First-principles data

At the r²SCAN+rVV10 level, a neutral O vacancy (next to 2 Fe) in LiSr4Fe3O12 (Im-3m) (40-atom cell) shows an electronic DOS in a window of about ±0.4 eV centered on the Fermi energy of 0.205 states/eV per atom, a spin polarization around the Fermi energy of 0.57 % and a largest single-site spin moment (m_max) of 2.733 μ_B. At the r2SCAN level, the (100) surface of GdCuOSe (P4/nmm) (7.8 Å film) shows a calculated VBM–CBM gap of 1.4 eV. According to r2SCAN, PdCu4Zn5(110) (P4/mmm) (slab thickness = 8.3 Å) (remark: doubtful) has an electronic DOS in a window of about ±0.2 eV centered on the Fermi energy of 0.407 states/eV per atom. According to HSE06+D3, a neutral O vacancy (4-fold site) in LiH3O2 (C2/m) (48-atom cell) has a calculated width of the largest electronic gap close to EF of 6.878 eV and a calculated HOMO-LUMO gap of 6.878 eV. At the BEEF-vdW level, a neutral La vacancy defect (VLa) in LaZn4 (Cmcm) (30 atoms/cell) shows an electronic DOS in a window of about ±0.4 eV centered on the Fermi energy of 0.634 states/eV per atom. At the HSE06 level, the (11-20) surface of LaRuCo2 (R3m) (8.3 Å film) shows an electronic DOS in a window of about ±0.2 eV centered on the Fermi energy of 0.349 states/eV per atom, a spin polarization around the Fermi energy of -4.85 % and a largest single-site spin moment (m_max) of 2.169 μ_B. According to r2SCAN, a Pt-for-Ag substitution (PtAg) (14-fold site) in LaAg8Cu4 (C2/m) (1 of 16 replaced) has a unit-cell edge length a of 10.52 angstrom, a b of 9.185 angstrom, a length of lattice vector c of 5.210 angstrom, a mean dopant–neighbour distance over the 14 closest atoms of 2.963 angstrom and a volumetric strain based on volume per atom of -0.572 %. According to r2SCAN, an Ir-for-In substitution (IrIn) in A15 Nb3In (1 of 8 replaced) (remark: doubtful) has a substitution energy of -1.7 eV. At the PBEsol level, a neutral Sn vacancy in Ba2SnTe3 (P-3m1) (24-atom cell) shows a total spin moment ms of the cell of 1.94 μ_B and a largest single-site spin moment (m_max) of 0.134 μ_B. According to HSE06, the (100) surface of MgPtPd4 (Cmmm) (7.8 Å film) has a work function of 4.7 eV. At the HSE06 level, a H-for-O substitution (HO) (site 8 of 8) in β-bismuth niobate (6.25% H doping) shows a calculated width of the largest electronic gap close to EF of 3.335 eV and a calculated HOMO-LUMO gap of 0.000 eV. In the lab, undoped BiNbO4 (P-1) shows a band gap of 3.36 eV (powder, diffuse reflectance). According to AM05, a Ta-for-W substitution (TaW) (site 5 of 5) in W5MoN6 (P3m1) (1 of 20 replaced) (remark: doubtful: it includes the strain energy of another functional's geometry) has a substitution energy of -1.0 eV.